Calculated properties

We ran LDA on Pb4CI4 [I4/mmm] and found that its mean atomic volume is 29.8 A^3/atom. When Heusler LiPd2Ge [Fm-3m] is calculated with PBE, the mean atomic volume is 14.1 A^3/atom. We ran CHGNet 0.3.0 (machine-learned potential) on NiCu [C2/m, no. 12] (+1.2% axial strain in the [010] direction) and found that its mean atomic volume is 11.2 A^3/atom. When aluminum antimonide [F-43m, no. 216] ((001) biaxial strain, ε = -1.2%) is calculated with PBE, the mean atomic volume is 29.9 A^3/atom. In experiments on unstrained AlSb (F-43m), the volume is 28.86 Å³/atom (diffraction). When Sn2GeSi [Cm, no. 8] is calculated with PET-OMat-S (machine-learned potential), the mean atomic volume is 28.9 A^3/atom. When Mo2S3Te [P3m1, no. 156] (+1.5% axial strain in the [0001] direction) is calculated with PET-OMat-S+D3(BJ) (machine-learned potential), the mean atomic volume is 19.2 A^3/atom. When Ta3WC4 [P2/m] is calculated with r2SCAN, the mean atomic volume is 11.0 A^3/atom. When Ta2WMo3C6 [Cm, no. 8] is calculated with PBE, the mean atomic volume is 10.7 A^3/atom.